Calculated properties

w-BN by GW (G0W0@PBEsol) -> calculated energy gap 6.7 eV; vs measured: BN (hexagonal, P63/mmc): band gap 6.0 eV (direct)
ordered Ga0.75Al0.25N (#215), under biaxial strain of +1.6% in the (001) plane by GW (G0W0@PBE) -> calculated energy gap 3.4 eV; vs measured: Ga0.75Al0.25N (alloy, amorphous): optical gap 4.1 eV (film, from transmission cutoff near 300 nm, UV-visible transmission)
Ge2Ga2O5 (#164) by HSE06@PBE -> calculated energy gap 1.4 eV
Sr2NbZrO6 (#123) by AM05 -> calculated energy gap 0.0 eV
Mg2OsH6 (#225), under biaxial strain of -1% in the (111) plane by PW91 -> calculated energy gap 3.4 eV
TiWSe5 (I4mm), on the lattice of HfWSe5 by GGA-PBEsol -> calculated energy gap 0.0 eV
LaH2F (P6/mmm), +2% uniaxial strain along [11-20], other dimensions held by HSE06@PBE -> calculated energy gap 3.1 eV
cubic CaTiO3 (Pm-3m) by WC -> calculated energy gap 1.8 eV; vs measured: CaTiO3 (orthorhombic, Pnma): band gap 3.6 eV
Co3Ni3PdZn (#99), -1.5% biaxial strain in (110), no Poisson relaxation by GGA-PBEsol -> calculated energy gap 0.0 eV
LiBiF6 (#148) by GW (G0W0@PBE) -> calculated energy gap 6.2 eV
GeSi2O6 (C222), at 3 GPa by HSE -> calculated energy gap 6.7 eV
IrTe2 (P-3m1) by optB88-vdW -> calculated energy gap 0.0 eV; vs measured: IrTe2 (C2/m): band gap 0 eV (a metal, no gap)
Ga5AlN5P (#156), [1-100]–[11-20] shear strain: +1.5% by revPBE+D3(BJ) -> calculated energy gap 0.0 eV
Si3Se2O4 (#5) by HSE06@PBE -> calculated energy gap 3.6 eV
CrMoN2 (#156) by r²SCAN -> calculated energy gap 0.0 eV
Mg2YCSb (#123) by GGA-PBEsol -> calculated energy gap 0.0 eV
BiVN2F2 (#65) by HSE -> calculated energy gap 0.0 eV
CdAu3 (#221) by DFT-LDA -> calculated energy gap 0.0 eV
La4N2Te3 (#58) by HSE -> calculated energy gap 1.3 eV
β-quartz GeO2 (P6222) by rev-vdW-DF2 -> calculated energy gap 3.3 eV; vs measured: GeO2 (rutile, P42/mnm): band gap 4.68 eV (10 K, optical absorption)
Sn2AsI (#166), under 6 GPa by vdW-DF-cx -> calculated energy gap 0.0 eV
BaCdAsF (P4/nmm) by GW (G0W0@PBE) -> calculated energy gap 1.6 eV
Fe3In (#221) by rSCAN -> calculated energy gap 0.0 eV
ordered W0.5Mo0.5Te2 (#187) by DFT-LDA -> calculated energy gap 0.6 eV
β-H2CdO2 by GW (G0W0@PBE) -> calculated energy gap 3.3 eV; vs measured: H2CdO2 (P-3m1): band gap 4.45 eV (nanostructure, 40 nm, optical absorption)
Al2NP (#160), -3% axial strain in the [1-100] direction by HSEsol -> calculated energy gap 0.0 eV
Ga3PAsSb (P3m1), -1.5% biaxial strain in the (0001) plane by GGA-PBEsol -> calculated energy gap 0.0 eV
wurtzite LiF by GW (G0W0@PBE) -> calculated energy gap 12.0 eV; vs measured: LiF (Fm-3m): band gap 13.7 eV (single crystal, direct)
Pb2NiSe2Te (#156) by vdW-DF-cx -> calculated energy gap 0.0 eV
YGa3Al2N6 (#8) by GGA-PBE -> calculated energy gap 2.0 eV
Ge2N2O (#36) by HSE06@PBE -> calculated energy gap 4.1 eV
α-LiAlO2 (#166), under biaxial strain of +0.75% in the (0001) plane by GW (G0W0@PBE) -> calculated energy gap 9.0 eV